At the DFT (PBEsol) level, the (100) surface of Sr4As2O (space group I4/mmm) (9.6 Å film) shows a ⟨d_NN⟩ of 2.716 angstrom, a distance between the top and bottom atomic planes of the slab of 7.741 angstrom and a shortest interatomic distance of 2.409 angstrom. At the r2SCAN meta-GGA level, Bi substituting for Si in MoSi (space group P213) (25% Bi) shows a D(E) averaged from about 0.4 eV below to about 0.4 eV above E_F of 0.556 states/eV per atom. According to PBE+D3, a neutral Se interstitial in Sn2SSe3 (space group Pm) (24-atom cell, from the pure elements) (remark: doubtful: it includes the strain energy of another functional's geometry) has an E_f of 1.39 eV. At the DFT (PBE) level, fluorite-type AuGa₂ shows a D(E) averaged from about 0.2 eV below to about 0.2 eV above E_F of 0.325 states/eV per atom and a mean Fermi velocity ⟨v_F⟩ of 11.32 10⁵ m/s. At the PBEsol0 level, a neutral native Ti interstitial in HfTiZr₂O₈ (space group C222, orthorhombic) (36-atom host supercell) shows a calculated width of the largest electronic gap close to E_F of 4.057 eV and a calculated HOMO-LUMO gap of 1.356 eV. Measurements on bulk GaP (F-43m) find a band gap of 2.2 eV (surface-barrier photoresponse). At the HSE06@PBE level, the (110) surface plane of gallium monophosphide (t_film = 3.9 Å) shows a calculated E_g of 2.63 eV. According to DFT (PBEsol), the (001) surface of rammelsbergite (NiAs2) (space group Pnnm) (3.6 Å film) has a D(E) averaged from about 0.2 eV below to about 0.2 eV above E_F of 0.757 states/eV per atom. At the PET-MAD-S 1.6+D3(BJ) (machine-learned potential) level, a sheet of ZrSn3Se8 (space group P-3m1) (1 layer) shows a formation energy of -0.61 eV/atom.